Simulation summary

[RPBE] La2AgZnSb4 (P-4m2), -1% biaxial strain in the (001) plane: density of states within about 0.2 eV of the Fermi level = 0.209 states/eV per atom, energy relative to the unstrained cell = 1.808 meV/atom, mean in-plane stress, positive in tension = -1.065 GPa
[vdW-DF-cx] ordered PdGe0.5Si0.5 (Pmn21, #31), (100)-plane biaxial strain: -2%: density of states within about 0.2 eV of the Fermi level = 0.225 states/eV per atom
[PBEsol] hcp cobalt: density of states within about 0.2 eV of the Fermi level = 0.855 states/eV per atom, spin polarisation near the Fermi level = -62.26 %, largest spin moment on one atom = 1.580 μB; vs measured: ordered moment = 1.71 μB (powder, for Co)
[LDA] PdNiGe2 (Pmn21, #31): density of states within about 0.2 eV of the Fermi level = 0.271 states/eV per atom
[revPBE] rhombohedral antimony (R-3m, #166), (0001)-plane biaxial strain: +2.4% (remark: doubtful): density of states within about 0.2 eV of the Fermi level = 0.062 states/eV per atom
[PBEsol] ordered Ta0.5Nb0.5Co3 (P-6m2, #187), +2.4% strain along [0001], no Poisson relaxation: density of states within about 0.2 eV of the Fermi level = 0.994 states/eV per atom, energy relative to the unstrained cell = 9.433 meV/atom, uniaxial stress, positive in tension = 11.07 GPa
[PBEsol] NbCu (P-6m2, #187): density of states within about 0.2 eV of the Fermi level = 0.799 states/eV per atom, mean Fermi velocity = 5.000 10⁵ m/s
[optB88-vdW] NaAsTe2 (P4/mbm, #127), at a pressure of 1.5 GPa: density of states within about 0.2 eV of the Fermi level = 0.623 states/eV per atom
[PBEsol] TaNb3P4 (Pmm2), +1.2% biaxial strain in the (010) plane (remark: doubtful: the k-mesh, or the interpolation on it, may be too coarse): density of states within about 0.2 eV of the Fermi level = 0.125 states/eV per atom
[rev-vdW-DF2] RbNb2O5 (Cmmm, #65), (001)-plane biaxial strain: -0.75%: density of states within about 0.2 eV of the Fermi level = 0.207 states/eV per atom, energy relative to the unstrained cell = 1.949 meV/atom, mean in-plane stress, positive in tension = -3.307 GPa
[r²SCAN+rVV10] PbTi2HfO6 (P4/mmm, #123): density of states within about 0.2 eV of the Fermi level = 0.441 states/eV per atom, spin polarisation near the Fermi level = 66.12 %, largest spin moment on one atom = 0.547 μB
[PBEsol] NbMoN2 (P-3m1, #164), at a pressure of 5 GPa: density of states within about 0.2 eV of the Fermi level = 0.384 states/eV per atom, mean Fermi velocity = 6.242 10⁵ m/s
[LDA] SbVSe4 (P-6m2, #187), (11-20)-plane biaxial strain: +1%: density of states within about 0.2 eV of the Fermi level = 0.447 states/eV per atom, spin polarisation near the Fermi level = -25.87 %, largest spin moment on one atom = 1.147 μB
[PBEsol+D3(BJ)] InSbTe3 (P-1, #2): density of states within about 0.2 eV of the Fermi level = 0.284 states/eV per atom
[LDA] CaBe2Ge2 (P4/nmm, #129): density of states within about 0.2 eV of the Fermi level = 0.159 states/eV per atom
[PBEsol] La2CoSnO6 (P4/mmm, #123) (remark: doubtful: the k-mesh, or the interpolation on it, may be too coarse): density of states within about 0.2 eV of the Fermi level = 0.163 states/eV per atom, spin polarisation near the Fermi level = -13.96 %
[RPBE] Hf2ZrWN4 (P3m1, #156), at a pressure of 5 GPa: density of states within about 0.2 eV of the Fermi level = 0.378 states/eV per atom
[vdW-DF-cx] Sr2Hg4CdIn (R-3m, #166), +1.6% strain along [1-100], no Poisson relaxation: density of states within about 0.2 eV of the Fermi level = 0.408 states/eV per atom, energy relative to the unstrained cell = 1.553 meV/atom, uniaxial stress, positive in tension = 1.063 GPa
[LDA] rutile-type iridium dioxide: density of states within about 0.2 eV of the Fermi level = 0.501 states/eV per atom
[PBEsol] Mn6PbGe (P4/mmm) (remark: not the ground state): density of states within about 0.2 eV of the Fermi level = 1.011 states/eV per atom, spin polarisation near the Fermi level = -25.99 %, largest spin moment on one atom = 2.375 μB
[revPBE+D3(BJ)] In2Pb (Fm-3m, #225), with the lattice vectors of Mg2Pb (remark: doubtful): density of states within about 0.2 eV of the Fermi level = 0.204 states/eV per atom
[PBE] CeAsS (P4/nmm, #129): density of states within about 0.2 eV of the Fermi level = 1.790 states/eV per atom, spin polarisation near the Fermi level = 82.27 %, largest spin moment on one atom = 0.631 μB
[PBEsol] TiTaSi4 (F222, #22): density of states within about 0.2 eV of the Fermi level = 0.260 states/eV per atom
[PBE] PtCoB2 (P21/m, #11), with the lattice vectors of FeCoB2: density of states within about 0.2 eV of the Fermi level = 0.523 states/eV per atom